Calculated properties

* Hf$_{2}$Ni$_{2}$GeSi$_{3}$ [#6], -1% [100] uniaxial strain: GGA-PBE lattice constant a 5.473 Å, lattice constant b 3.715 Å, lattice constant c 6.444 Å, density 8.000 g/cm³, mean distance to the nearest neighbour 2.428 Å, shortest distance from Si to its first shell of neighbours 2.308 Å
* NaTl [I41/amd]: GGA-PBE (remark: doubtful: the k-mesh, or the interpolation on it, may be too coarse) lattice constant a 5.507 Å, lattice constant c 7.366 Å
* KLiTa$_{2}$O$_{6}$ [#146], biaxially strained by -2.4% in the (0001) plane: GGA-PBE lattice constant a 5.499 Å, lattice constant c 14.18 Å, density 6.760 g/cm³, mean distance to the nearest neighbour 2.015 Å, shortest distance from K to its first shell of neighbours 2.613 Å, longest distance from K to its first shell of neighbours 2.973 Å
* chalcopyrite MgSiP$_{2}$, -0.8% [001] uniaxial strain: GGA-PBEsol lattice constant a 5.752 Å, lattice constant c 9.996 Å, density 2.297 g/cm³, mean distance to the nearest neighbour 2.321 Å, shortest distance from P to its first shell of neighbours 2.247 Å, longest distance from P to its first shell of neighbours 2.247 Å [observed: unstrained MgSiP2 (chalcopyrite, I-42d): a = 5.718 Å (298 K), density = 2.29 g/cm³ (from lattice constants)]
* Ta$_{2}$NbCN$_{2}$ [#38]: GGA-PBE lattice constant a 2.926 Å, lattice constant b 9.226 Å, lattice constant c 5.225 Å, density 11.65 g/cm³, mean distance to the nearest neighbour 2.108 Å
* Mn$_{2}$GaAl$_{2}$Ge [#99]: GGA-PBE lattice constant a 3.873 Å, lattice constant c 6.031 Å, density 5.621 g/cm³, mean distance to the nearest neighbour 2.565 Å, shortest distance from Ga to its first shell of neighbours 2.567 Å, longest distance from Ga to its first shell of neighbours 2.739 Å
* HfTiO4 [C2/m]: r²SCAN lattice constant a 12.63 Å, lattice constant b 3.851 Å, lattice constant c 6.763 Å, density 6.122 g/cm³, mean distance to the nearest neighbour 1.903 Å, β of the conventional cell 106.7 ° [observed: HfTiO4 (Pbcn): density = 7.21 g/cm³]
* HfO2 [Pbca], +1.6% biaxial strain in the (001) plane: GGA-PBE lattice constant a 5.256 Å, lattice constant b 5.402 Å, lattice constant c 10.07 Å, density 9.777 g/cm³, mean distance to the nearest neighbour 2.105 Å, shortest distance from Hf to its first shell of neighbours 2.060 Å [observed: HfO2 (Pbca): a = 5.06, b = 10.017, c = 5.228 Å (diffraction, on the paper's own axes); unstrained HfO2 (phase not stated): density = 10.2 g/cm³]